First-principles data

Formula  Space group  System  Theory  Remark  Maximum zone-center phonon frequency (no LO-TO splitting) [1/cm]  observed
rubidium zinc chloride (Rb₂ZnCl₄)  I4/mmm  -  DFT (PBEsol)  without LO-TO splitting  220  -
Mg₂PbSiSb₄  I-4  -1.6% (001) biaxial strain  DFT (r2SCAN)  without LO-TO splitting  329  -
lutetium zirconium germanide (LuZrGe₄)  Pm  -  DFT (r2SCAN)  without LO-TO splitting  252  -
intermetallic CaLaPdCu  F-43m  -  DFT (PBEsol)  without LO-TO splitting  182  -
lanthanum copper silicide (LaCuSi)  P6₃/mmc  ε = -4.5% along [11-20], all other strain components zero  DFT (r2SCAN)  without LO-TO splitting  323  -
O1-NiO2  P-3m1  -  DFT-LDA  doubtful: it relaxed to a cell whose proportions differ from the given one's by over 8%; without LO-TO splitting  659  -
cesium mercury indium chloride (CsHgInCl₆)  P312  -  DFT-LDA  without LO-TO splitting  271  -
V₃C₂N  Immm  +0.5% (001) biaxial strain  hybrid DFT (HSE06)  without LO-TO splitting  711  -
silver magnesium tin chloride (Ag₂MgSnCl₆)  R3  -  PBE0  without LO-TO splitting  245  -
titanium molybdenum aluminum nitride (Ti₂MoAlN₂)  Imm2  at p = 4 GPa  DFT (r2SCAN)  without LO-TO splitting  688  -
cesium sodium arsenide (CsNa₂As)  R-3m  -  DFT (PBEsol)  without LO-TO splitting  197  -
CaSi2Al2  P4/nmm  -  PET-OMat-S (machine-learned potential)  without LO-TO splitting  377  -
titanium iron phosphide (Ti₂Fe₃P₂)  R3m  cell parameters taken from Ti₂Ru₃P₂  DFT (r2SCAN)  without LO-TO splitting  302  -
BaPtSn3  I4mm  -  hybrid DFT (HSE06)  without LO-TO splitting  171  -
intermetallic Pd₄AuIn  C2/m  at p = 6 GPa  DFT (r2SCAN)  without LO-TO splitting  210  -
VMnIrPt  Pmmm  -  MACE-MPA-0 (machine-learned potential)  without LO-TO splitting  227  -
cesium osmium fluoride (CsOsF₆)  R-3m  -  DFT (r2SCAN)  without LO-TO splitting  677  -
lanthanum lithium oxide (LaLiO₂)  P6₃/mmc  -  DFT (PBEsol)  without LO-TO splitting  851  -
β-TaNO  P2₁/c  -  DFT (r2SCAN)  without LO-TO splitting  845  highest zone-centre phonon 835 cm⁻¹ (powder, Raman at ambient conditions)
intermetallic CoNi₇  Fm-3m  cell parameters taken from CoIr₇  PET-OMat-S (machine-learned potential)  without LO-TO splitting  121  -
niobium ruthenium silicide (NbRuSi)  P-6m2  +1% (10-10) biaxial strain  PET-OMat-S (machine-learned potential)  without LO-TO splitting  358  -
TaZnGaAl  I-4m2  -  DFT (PBEsol)  without LO-TO splitting  367  -
strontium zinc gallium silicide (SrZn₂GaSi)  I4mm  uniaxial strain ε = +2.4% along [100]  hybrid DFT (HSE06)  without LO-TO splitting  313  -
intermetallic PdZn₂  P-3m1  -  SevenNet-0 (machine-learned potential)  without LO-TO splitting  206  -